First-principles data

formula & space group & system & functional & remark & result & experiment \\
\hline
K$_2$GeBr$_3$Cl$_2$I & Cm, No. 8 & - & hybrid DFT (HSE06) & - & computed E$_{gap}$ 1.84 eV & - \\
Re2AlGaSi2 & Pmma & - & DFT (PBEsol) & - & relative energy E$_{rel}$ (reference: P4mm ordering) 6.713 meV atom⁻¹ & - \\
Mn$_2$GeSe$_4$ & I$\bar{4}$2m, No. 121 & - & DFT (r2SCAN) & doubtful: it relaxed to a cell whose proportions differ from the given one's by over 8% & volume per atom 26.4 A^3/atom & Mn2GeSe4 (Pnma): volume 23.35 Å³/atom (diffraction) \\
Fe$_3$UB$_2$ & P6/mmm, No. 191 & (0001) in-plane biaxial strain of +4.5%, no out-of-plane cell relaxation & DFT (PBEsol) & without LO-TO splitting & highest-frequency Γ mode without LO–TO splitting 623 1/cm & - \\
Pb$_3$Ge$_2$O$_7$ & R$\bar{3}$c, No. 167 & - & DFT (PBEsol) & - & softest optical mode frequency at q = 0 (negative if unstable) 18.30 1/cm & - \\
Ta$_2$CuLaO$_7$Cl & P4/mmm, No. 123 & - & DFT (PBEsol) & - & magnetization M 0.05 μ_B/atom & - \\
cesium tetrafluoromanganate(II) & I4/mmm, No. 139 & - & HISS & not the ground state & stiffness matrix element C33 51.51 GPa; stiffness matrix element C44 10.32 GPa; maximum site-projected spin moment 4.464 μB; Poisson's ratio ν$_H$ in the Hill approximation 0.305; longitudinal sound velocity v$_l$ (polycrystalline) 3.434 km/s; transverse elastic wave velocity in the polycrystal 1.819 km/s & - \\
RhTeCl & C2/m, No. 12 & under +1.2% shear between [001] and [010] & r2SCAN+D3(BJ) & doubtful & conduction-band effective mass 0.47 m_e & - \\
ZrAuPO$_5$ & C2/c, No. 15 & - & DFT (PBEsol) & - & volume per atom 13.9 A^3/atom & - \\
Ni$_6$YKO$_8$ & R$\bar{3}$, No. 148 & - & PBE+U & - & formation energy per atom -1.37 eV/atom & - \\
Au8Ag & I4/mmm & +0.5% uniaxial strain along [110] & hybrid DFT (HSE06) & doubtful & DOS within ~0.2 eV of E$_F$ 0.238 states/eV per atom & - \\
RePd5Pb & P4/mmm & - & PET-OMat-S (machine-learned potential) & - & VRH shear modulus G 44.90 GPa; E$_{Hill}$ 120.5 GPa; stiffness matrix element C11 187.4 GPa; stiffness matrix element C12 114.7 GPa; stiffness matrix element C13 98.31 GPa; stiffness matrix element C33 156.2 GPa & - \\
Co4NiPt4Cu & Cm & at 3 GPa & DFT (PBEsol) & - & magnetization M 0.91 μ_B/atom & - \\
VKSe$_2$ & P6$_3$/mmc, No. 194 & with the lattice vectors of KNbSe$_2$ & DFT (r2SCAN) & - & bulk modulus B 45 GPa & - \\
Au$_2$Mo & P6/mmm, No. 191 & - & EAM (force field) & - & bulk modulus B 178 GPa & - \\
Al$_5$CoPt$_4$ & P4/mmm, No. 123 & under +3% shear between [001] and [100] & DFT (PBEsol) & - & magnetization M 0.07 μ_B/atom & - \\
Zr$_2$CuSb$_3$ & P$\bar{4}$m2, No. 115 & - & SCAN+rVV10 & - & DOS within ~0.2 eV of E$_F$ 0.555 states/eV per atom & - \\
ordered MgSb$_{0.5}$As$_{1.5}$ & Cmc2$_1$, No. 36 & - & hybrid DFT (HSE06) & - & formation energy per atom -0.33 eV/atom & - \\
CuScOSe & R$\bar{3}$m, No. 166 & with the lattice vectors of ScCuOS & hybrid DFT (HSE06) & - & computed E$_{gap}$ 1.92 eV & - \\
Au2CuSb & P4/mmm & - & WC & doubtful: it includes the strain energy of another functional's geometry & formation energy per atom 0.06 eV/atom & - \\
SnC2N2Te2 & P-1 & - & rev-vdW-DF2 & - & formation energy per atom 0.38 eV/atom & - \\
Mn$_2$LuSi$_2$ & I4/mmm, No. 139 & - & DFT (PBEsol) & - & volume per atom 14.6 A^3/atom & - \\
CoLuF$_5$ & C2/c, No. 15 & - & DFT (r2SCAN) & - & maximum site-projected spin moment 2.772 μB & - \\
LuCaNaH$_6$ & P$\bar{6}$, No. 174 & - & DFT (PBEsol) & - & formation energy per atom -0.56 eV/atom & - \\